First-principles data

Calculations on Pb5SnSe6 (space group P-3m1) with HSE06 yield a cell parameter a of 4.345 Å, a lattice constant c of 21.31 Å, a density of 7.763 g/cm^3 and an average nearest-neighbor distance of 3.067 Å. Calculations on wolframite-type NiO4W with r2SCAN (remark: not the ground state) yield a cell parameter a of 4.583 Å, a unit-cell parameter b of 5.661 Å, a lattice constant c of 4.903 Å, a density of 8.003 g/cm^3, an average nearest-neighbor distance of 1.874 Å and an angle between the a and c axes of the conventional cell of 90.16 deg. In the lab, NiO4W (P2/c) shows a = 4.599, c = 4.907 Å (monoclinic wolframite, diffraction, on the paper's own axes). Calculations on PtAu3 (space group C2/m) (+1.2% biaxial strain in the (001) plane) with r2SCAN yield a cell parameter a of 9.620 Å, a unit-cell parameter b of 2.975 Å, a lattice constant c of 4.857 Å, a density of 19.21 g/cm^3, an average nearest-neighbor distance of 2.838 Å and a shortest Pt nearest-neighbour distance of 2.843 Å. With HSE06, we obtain for BiK2Li4Sb (space group Pmm2) (-0.75% uniaxial deformation along [001]) a cell parameter a of 4.802 Å, a unit-cell parameter b of 7.170 Å, a lattice constant c of 6.550 Å, a density of 3.215 g/cm^3, an average nearest-neighbor distance of 2.970 Å and a shortest K nearest-neighbour distance of 3.489 Å. Calculations on AsBaLi2P (space group I4mm) with r2SCAN yield a cell parameter a of 4.496 Å, a density of 4.074 g/cm^3 and an average nearest-neighbor distance of 2.694 Å. Calculations on Mo3Nb4Pt (space group Pmmm) with r2SCAN yield a cell parameter a of 3.260 Å, a unit-cell parameter b of 4.555 Å, a lattice constant c of 8.991 Å, a density of 10.63 g/cm^3, an average nearest-neighbor distance of 2.749 Å and a shortest Pt nearest-neighbour distance of 2.801 Å. With r2SCAN, we obtain for cubic perovskite BaNbO3 (space group Pm-3m) a cell parameter a of 4.100 Å, a density of 6.706 g/cm^3, an average nearest-neighbor distance of 2.220 Å and an average distance from Ba to its 12 nearest neighbors of 2.899 Å. Experimentally, it has a = 4.039 Å (diffraction). With r2SCAN, we obtain for AlBP2 (space group P-4m2) a cell parameter a of 3.487 Å, a lattice constant c of 5.210 Å, a density of 2.614 g/cm^3, an average nearest-neighbor distance of 2.120 Å, a shortest B nearest-neighbour distance of 2.056 Å and a longest B–X distance (X = first-shell neighbor) of 2.056 Å. With r2SCAN, we obtain for NbS (space group I41md) a cell parameter a of 3.323 Å, a lattice constant c of 11.31 Å, a density of 6.644 g/cm^3 and an average nearest-neighbor distance of 2.514 Å. Calculations on Ge2Si3Sn (space group P3m1) (-1.6% uniaxial deformation along [0001]) with HSE06 yield a cell parameter a of 4.032 Å, a lattice constant c of 9.760 Å, a density of 4.208 g/cm^3, an average nearest-neighbor distance of 2.412 Å, a shortest Si nearest-neighbour distance of 2.362 Å and a longest Si–X distance (X = first-shell neighbor) of 2.568 Å. With HSE06, we obtain for chalcopyrite N2SnZn (P = 7.5 GPa) a cell parameter a of 4.671 Å, a lattice constant c of 9.446 Å, a density of 6.835 g/cm^3, an average nearest-neighbor distance of 2.027 Å, a shortest Sn nearest-neighbour distance of 2.036 Å and a longest Sn–X distance (X = first-shell neighbor) of 2.036 Å. Calculations on MoS2Se6Ti2W (space group Pmm2) (-1% (010) biaxial strain) with r²SCAN+D3(BJ) yield a cell parameter a of 3.289 Å, a unit-cell parameter b of 12.73 Å, a lattice constant c of 5.796 Å, a density of 6.252 g/cm^3, an average nearest-neighbor distance of 2.482 Å and a shortest W nearest-neighbour distance of 2.522 Å. Calculations on Mg3SSe2 (space group Immm) with r2SCAN yield a cell parameter a of 3.797 Å, a unit-cell parameter b of 5.380 Å, a lattice constant c of 11.41 Å, a density of 3.747 g/cm^3, an average nearest-neighbor distance of 2.655 Å and a shortest S nearest-neighbour distance of 2.619 Å. With r2SCAN, we obtain for Co3NiRh2 (space group C2/m) a cell parameter a of 8.434 Å, a unit-cell parameter b of 2.604 Å, a lattice constant c of 7.215 Å, a density of 10.17 g/cm^3, an average nearest-neighbor distance of 2.522 Å and an angle between the a and c axes of the conventional cell of 114.5 deg. With r2SCAN, we obtain for Ag2CuPS4 (space group I-4) a cell parameter a of 5.645 Å, a lattice constant c of 10.01 Å, a density of 4.568 g/cm^3 and an average nearest-neighbor distance of 2.222 Å. With r2SCAN, we obtain for BaBrHO (space group P6_3mc) a cell parameter a of 4.478 Å, a lattice constant c of 10.96 Å, a density of 4.085 g/cm^3 and an average nearest-neighbor distance of 1.926 Å. With r2SCAN, we obtain for InRh2Ta2 (space group I4/mmm) a cell parameter a of 3.134 Å, a lattice constant c of 17.19 Å, a density of 13.43 g/cm^3, an average nearest-neighbor distance of 2.717 Å and an average distance from Ta to its 14 nearest neighbors of 2.960 Å. With r²SCAN+D3(BJ), we obtain for AsCdISr (space group R-3m) (-1% (0001) biaxial strain) a cell parameter a of 4.463 Å, a lattice constant c of 44.29 Å, a density of 5.240 g/cm^3, an average nearest-neighbor distance of 2.962 Å, a shortest Cd nearest-neighbour distance of 2.720 Å and a longest Cd–X distance (X = first-shell neighbor) of 2.818 Å. With r2SCAN, we obtain for AlSb (space group F-43m) (-2% biaxial strain in the (111) plane) a cell parameter a of 6.124 Å, a density of 4.305 g/cm^3, an average nearest-neighbor distance of 2.645 Å, a shortest Sb nearest-neighbour distance of 2.645 Å, a longest Sb–X distance (X = first-shell neighbor) of 2.672 Å and a (111) out-of-plane strain of 1.067 %. As measured, unstrained AlSb (sphalerite, F-43m) has a density of 4.218 g/cm³. As measured, unstrained AlSb (zincblende, F-43m) has a = 6.14 Å (298 K). With r2SCAN, we obtain for OZr2 (space group P4_2/mnm) a cell parameter a of 5.405 Å, a lattice constant c of 3.293 Å, a density of 6.852 g/cm^3 and an average nearest-neighbor distance of 2.209 Å. With PBEsol, we obtain for V2MoCr (space group Cmmm) a cell parameter a of 4.181 Å, a unit-cell parameter b of 4.188 Å, a lattice constant c of 5.929 Å, a density of 7.991 g/cm^3, an average nearest-neighbor distance of 2.545 Å and an average distance from Cr to its 8 nearest neighbors of 2.528 Å. With r2SCAN, we obtain for WSi5C6 (space group P3m1) a cell parameter a of 3.088 Å, a lattice constant c of 15.64 Å, a density of 5.095 g/cm^3 and an average nearest-neighbor distance of 1.897 Å. Calculations on HfSSe3Sn (space group P3m1) (P = 1.5 GPa) with r²SCAN+rVV10 yield a cell parameter a of 3.731 Å, a lattice constant c of 11.96 Å, a density of 6.521 g/cm^3, an average nearest-neighbor distance of 2.636 Å and an avg. NN distance at the Hf site (6 neighbors) of 2.611 Å. Calculations on Ga2In2N3Sb (space group Pm) with r2SCAN yield a cell parameter a of 5.951 Å, a unit-cell parameter b of 3.563 Å, a lattice constant c of 6.434 Å, a density of 6.488 g/cm^3, an average nearest-neighbor distance of 2.085 Å and an angle between the a and c axes of the conventional cell of 90.84 deg. With r2SCAN, we obtain for α-GeTe (space group R3m) (+3% uniaxial strain along [11-20]) a cell parameter a of 4.195 Å, a lattice constant c of 10.92 Å, a density of 5.886 g/cm^3, an average nearest-neighbor distance of 2.794 Å, a shortest Ge nearest-neighbour distance of 2.794 Å and a longest Ge–X distance (X = first-shell neighbor) of 3.318 Å. Experimentally, unstrained GeTe (R3m) has a = 4.16, c = 10.677 Å (powder XRD). Experimentally, unstrained GeTe (rhombohedral, low-temperature, R3m) has a density of 6.2 g/cm³ (experimental density). With r2SCAN, we obtain for FrScSe2 (space group P63/mmc) a cell parameter a of 4.064 Å, a lattice constant c of 16.82 Å, a density of 5.880 g/cm^3 and an average nearest-neighbor distance of 2.974 Å. With r2SCAN, we obtain for NbRu2Ta2W (space group Cmmm) (-1.5% uniaxial deformation along [001]) a cell parameter a of 4.490 Å, a unit-cell parameter b of 13.61 Å, a lattice constant c of 3.139 Å, a density of 14.56 g/cm^3, an average nearest-neighbor distance of 2.735 Å and a shortest Ru nearest-neighbour distance of 2.734 Å. Calculations on 4H-CSi (space group P6_3mc) with HSE06 yield a cell parameter a of 3.073 Å, a lattice constant c of 10.06 Å, a density of 3.239 g/cm^3, an average nearest-neighbor distance of 1.881 Å, a shortest C nearest-neighbour distance of 1.880 Å and a longest C–X distance (X = first-shell neighbor) of 1.891 Å. In the lab, it shows a = 3.08 Å (4H, may contain about 1 at% Al, X-ray diffraction) and a density of 3.2 g/cm³ (4-layer polytype, ceramic, sintered, mixed 4H/6H, powder with 1.69 wt% O). With HSE06+D3, we obtain for GaHgITe (space group P3m1) a cell parameter a of 4.148 Å, a lattice constant c of 9.108 Å, a density of 6.422 g/cm^3, an average nearest-neighbor distance of 2.669 Å and an average distance from Te to its 3 nearest neighbors of 2.685 Å. Calculations on BaGe3Ir (space group Fmm2) with r2SCAN yield a cell parameter a of 6.442 Å, a unit-cell parameter b of 6.461 Å, a lattice constant c of 10.24 Å, a density of 8.535 g/cm^3, an average nearest-neighbor distance of 2.656 Å and an average distance from Ba to its 17 nearest neighbors of 3.454 Å. With r2SCAN, we obtain for ordered Ge0.5Si2.5N4 (space group F-43m) a cell parameter a of 7.807 Å, a density of 4.538 g/cm^3, an average nearest-neighbor distance of 1.831 Å, a shortest Ge nearest-neighbour distance of 1.845 Å and a longest Ge–X distance (X = first-shell neighbor) of 1.845 Å. With PBEsol, we obtain for CdMgSn2Sr (space group F222) a cell parameter a of 6.610 Å, a unit-cell parameter b of 6.574 Å, a lattice constant c of 12.60 Å, a density of 5.601 g/cm^3, an average nearest-neighbor distance of 3.019 Å and an average distance from Cd to its 4 nearest neighbors of 2.898 Å.